Calculated properties

Task: estimate the optB88-vdW result for Sc3GaN4 (Cmmm).
Answer: calculated lowest direct bandgap 0.540 eV

Q: What does hybrid DFT (HSE06) give for K2WO4 (dipotassium tungstate) (I-42m, no. 121)?
A: The calculated lowest direct bandgap is 5.972 eV.

Task: estimate the TPSSh result for half-Heusler ScPtSb (F-43m) (-2% biaxial strain in the (110) plane).
Answer: calculated lowest direct bandgap 1.338 eV

Q: What does DFT (r2SCAN) give for ZnMg4S3Se2 (R3m, no. 160) (-0.5% biaxial strain in the (0001) plane)?
A: The calculated lowest direct bandgap is 2.816 eV.

Q: What does mBJ give for wurtzite cadmium sulphide (-0.75% uniaxial strain along [1-100])?
A: The calculated lowest direct bandgap is 2.670 eV.
In experiments on unstrained CdS (hexagonal, P63mc), the band gap is 2.42 eV.

Q: What does mTASK give for AuAsO2 (P21/m, no. 11) (+1.6% biaxial strain in the (001) plane, other dimensions held)?
A: The calculated lowest direct bandgap is 2.556 eV.

Task: estimate the DFT-PBEsol result for TiZnBaSe4 (P4/nbm, no. 125).
Answer: calculated lowest direct bandgap 1.925 eV

Q: What does hybrid DFT (HSE06) give for LuTaO4 (P2/c) (+2.4% uniaxial strain along [010])?
A: The calculated lowest direct bandgap is 6.166 eV, the strain energy per atom is 1.922 meV atom⁻¹ and the uniaxial stress (tension positive) is 2.276 GPa.

Q: What does B1WC give for ZnCdO2 (I-42d, no. 122)?
A: The calculated lowest direct bandgap is 1.222 eV.

Q: What does r2SCAN+D4 give for Cu2LuLaO2Se2 (P4mm, no. 99) (-1% biaxial strain in the (100) plane)?
A: The calculated lowest direct bandgap is 1.534 eV.

Q: What does HSE12+SOC give for Ga8PAs5Sb2 (R3m, no. 160) (on the lattice of Al8PAs5Sb2)?
A: The calculated lowest direct bandgap is 0.313 eV.

Q: What does DFT-PBEsol give for Al2Ag2SSe3 (C2, no. 5) (+1.2% uniaxial strain along [100])?
A: The calculated lowest direct bandgap is 1.259 eV.

Q: What does rSCAN give for Li2BaHfO4 (I-42m) (on the lattice of Li2BaTiO4)?
A: The calculated lowest direct bandgap is 4.828 eV.

Task: estimate the hybrid DFT (HSE06) result for BaSi2 (P4332) (+1.2% biaxial strain in the (001) plane).
Answer: calculated lowest direct bandgap 0.377 eV, strain energy per atom 2.240 meV atom⁻¹ and mean biaxial stress (tension positive) 1.212 GPa
Experiment gives BaSi2 (Pnma) a smallest direct gap of 1.39 eV (film, 500 nm, 295 K, direct absorption edge from photocurrent spectrum).

Q: What does TASK give for Ba3S2Te (P-3m1, no. 164)?
A: The calculated lowest direct bandgap is 3.229 eV.

Q: What does GW (G0W0 from HSE06) give for IrSr2H5 (I4mm, no. 107)?
A: The calculated lowest direct bandgap is 1.861 eV.

Q: What does hybrid DFT (HSE06) give for ScLaLi2Te4 (P2/m, no. 10)?
A: The calculated lowest direct bandgap is 1.546 eV.

Task: estimate the DD-r2SCANH result for SrMgO2 (P4/nmm).
Answer: calculated lowest direct bandgap 6.528 eV

Q: What does DFT (r2SCAN) give for GaBaCsCl6 (P312, no. 149)?
A: The calculated lowest direct bandgap is 4.143 eV.

Q: What does DFT (r2SCAN) give for KBe2BO3F2 (R32)?
A: The calculated lowest direct bandgap is 6.957 eV.
When it is measured, the optical gap is 8.43 eV (UV absorption edge).

Q: What does AK13 give for Al5PAs3Sb (Imm2, no. 44)?
A: The calculated lowest direct bandgap is 2.310 eV.

Q: What does hybrid DFT (HSE06) give for NaInI4 (sodium tetraiodoindate) (I-4, no. 82)?
A: The calculated lowest direct bandgap is 3.744 eV.

Task: estimate the DD-RSH-CAM result for NO2 (Im-3).
Answer: calculated lowest direct bandgap 7.947 eV

Q: What does PBE0 give for In4N2PAs (I-4, no. 82)?
A: The calculated lowest direct bandgap is 0.888 eV.

Q: What does hybrid DFT (HSE06) give for Mg2ZnO3 (I4/mmm) (-2.4% uniaxial strain along [110])?
A: The calculated lowest direct bandgap is 5.213 eV.

Task: estimate the r2SCAN0 result for MoW3S3Se5 (P3m1, no. 156) (at 1.5 GPa).
Answer: calculated lowest direct bandgap 1.951 eV

Task: estimate the HSE12 result for CuPt-ordered Ga2AsP (R3m, no. 160).
Answer: calculated lowest direct bandgap 2.134 eV
Experimentally, GaP0.5As0.5 (alloy, F-43m) has a smallest direct gap of 2.04 eV (polycrystal, 1e+17 carriers per cm³, 300 K, electroreflectance).

Task: estimate the hybrid DFT (HSE06) result for Cu3TlS2 (P-3m1, no. 164) (on the lattice of KCu3S2).
Answer: calculated lowest direct bandgap 1.808 eV

Task: estimate the r2SCAN0 result for zinc-blende boron arsenide.
Answer: calculated lowest direct bandgap 4.838 eV
As measured, it has a smallest direct gap of 4.12 eV (298 K, ellipsometry).

Q: What does hybrid DFT (HSE06) give for Zn2BeMgTe4 (R3m, no. 160) (-1.6% biaxial strain in the (10-10) plane)?
A: The calculated lowest direct bandgap is 2.614 eV, the strain energy per atom is 4.158 meV atom⁻¹ and the mean biaxial stress (tension positive) is -1.484 GPa.

Task: estimate the DD-RSH-CAM result for TlCs4I4Cl (I4, no. 79) (+0.8% uniaxial strain along [100]).
Answer: calculated lowest direct bandgap 6.177 eV

Task: estimate the hybrid DFT (HSE06) result for Si2SeS2 (Cc, no. 9) (on the lattice of Ge2SeS2).
Answer: calculated lowest direct bandgap 2.921 eV